First-principles data

crystal & symmetry & system & method & atomic volume [Å³/atom] & observed \\
\hline
Hf2Pd & I4/mmm & +0.5% biaxial strain in the (001) plane & GGA-PBE & 19.7 & unstrained Hf2Pd (I4/mmm): volume = 19.48 Å³/atom (diffraction) \\